Crystal  Symmetry  System  Method  Remark  Result  experiment
Sr4Ga2O7  P21/c  -  r²SCAN  -  V/N 15.4 Å^3/atom  -
zirconium copper arsenide Zr4CuAs  I422  -  r²SCAN  -  B0 123 GPa  -
β-Ti3Au  Pm-3n  -  r²SCAN  -  B0 145 GPa  -
barium titanium oxide Ba3Ti2O7  I4/mmm  -  r²SCAN  -  density 6.01 g cm⁻³; ΔE vs. competing phases 8 meV/atom; cohesive energy of the solid 6.26 eV atom⁻¹  -
Bi2Ge3O9  P63/m  -  r²SCAN  -  density 6.16 g cm⁻³; ΔE vs. competing phases 21 meV/atom; cohesive energy of the solid 4.63 eV atom⁻¹  -
quadruple perovskite PrCu3Mn4O12  -  -  r²SCAN  -  V/N 9.7 Å^3/atom  -
potassium barium tin telluride K2BaSnTe4  I-42m  -  HSE06  -  calculated band-gap energy 1.57 eV  -
sodium copper phosphide Na2CuP  Cmcm  -  r2SCAN+rVV10  -  lowest zone-center optical phonon frequency 109 cm-1; highest phonon frequency at Γ with the non-analytical term correction 400 cm-1  -
CaPdSi  P21/c  -  anisotropic Eliashberg theory in r2SCAN  -  anisotropic Eliashberg Tc (r2SCAN, with any spin-orbit correction) 1.4 K  -
LiInP2O7  P21  -  HSE06  without LO-TO splitting  ω_max(Γ) 1224 cm-1  -
Mo3Se3Br  R-3  -  r2SCAN+rVV10  -  density 6.49 g cm⁻³; ΔE vs. competing phases 12 meV/atom; cohesive energy of the solid 4.59 eV atom⁻¹; density of states at the Fermi energy 0.45 per eV per atom  -
Gd2MoO6  C2/c  (42-1) surface  r2SCAN+U  -  IP 6.33 eV  -
niobium telluride Nb2Te  C2/m  -  r²SCAN  -  heat of formation -0.22 eV atom⁻¹  -
AuScO2  R-3m  -  r²SCAN  -  B0 150 GPa  -
titanium niobium indium carbide Ti3NbIn2C2  P3m1  -  Meep, on r2SCAN  -  wire-grid polarizer extinction ratio at 365 nm 29.8 dB; WGP transmission T (λ = 365 nm) 65 %  -
Ag2Al2Te3S  C2  -  r²SCAN  -  heat of formation -0.53 eV atom⁻¹  -
AlB2-type ScB2  -  spin-orbit: if heavy  phonons alone in r2SCAN, at 300 K  -  r2SCAN electron-phonon resistivity at 300 K, SOC-corrected where applicable 8.65 μΩ cm; r2SCAN electron mean free path at 300 K, including any spin-orbit correction 13.5 nm  -
KAgZrTe3  P21/m  -  r²SCAN  -  density 5.43 g cm⁻³; ΔE vs. competing phases -44 meV/atom; cohesive energy of the solid 3.67 eV atom⁻¹  -
terbium iron silicide TbFe4Si2  Pnnm  -  r2SCAN+DMFT at 600 K with a fixed double counting, paramagnetic, from the conductivity under 0.5 eV  -  ħω_p (DMFT, σ(ω) integrated from 0 to 0.5 eV) 3.62 eV  -
magnesium cadmium telluride Mg2CdTe3  Cc  -  Boltzmann equation in r2SCAN  -  max/min LTC anisotropy at 300 K (DFT-r2SCAN + BTE) 1.16; minimum over directions of the lattice thermal conductivity κl at 300 K from r2SCAN Boltzmann transport 4.70 W/m-K; mean relative phonon linewidth at 300 K (BTE, r2SCAN) 1.10 %; directionally averaged lattice contribution to the thermal conductivity at 300 K (DFT, r2SCAN) 4.96 W/m-K  -
intermetallic TiTa2Mo  F-43m  -  r2SCAN+rVV10  -  spectral width of the hyperbolic region 0.00 eV; C*ab 4; L* colour parameter 74; a* (+ red, − green) 3; CIELAB yellow-blue coordinate b* -3; lowest principal plasma energy 7.71 eV  -
intermetallic TiTaMo  C2/m  -  r2SCAN+rVV10  -  second-highest principal plasma energy divided by the highest 0.86; flat-surface absorptance averaged over the solar spectrum 37 %; luminous transmittance in daylight (10 nm film) 20 %; −ε′/ε″ (633 nm) 0.04; reflectance at 633 nm 57 %; reflectance difference between polarizations at 633 nm 3 points  -
hexagonal perovskite Ba5Ta4O15  -  -  HSE06  -  calculated band-gap energy 4.52 eV  band gap = 3.98 eV (powder, UV-vis diffuse reflectance)
MgCdGe2P4  I-4  -  Boltzmann equation in the hybrid HSE06  -  proportion of lattice thermal conductivity due to interband phonon tunnelling at 300 K (Boltzmann transport, HSE06) 0.00 %; max/min LTC anisotropy at 300 K (DFT-HSE06 + BTE) 1.06; HSE06-BTE phonon thermal conductivity at 300 K, minimised over all directions 14.13 W/m-K; phonon ⟨Γ/ω⟩ at 300 K (HSE06, BTE) 0.70 %; directionally averaged HSE06 κL at 300 K 14.7 W/m-K  -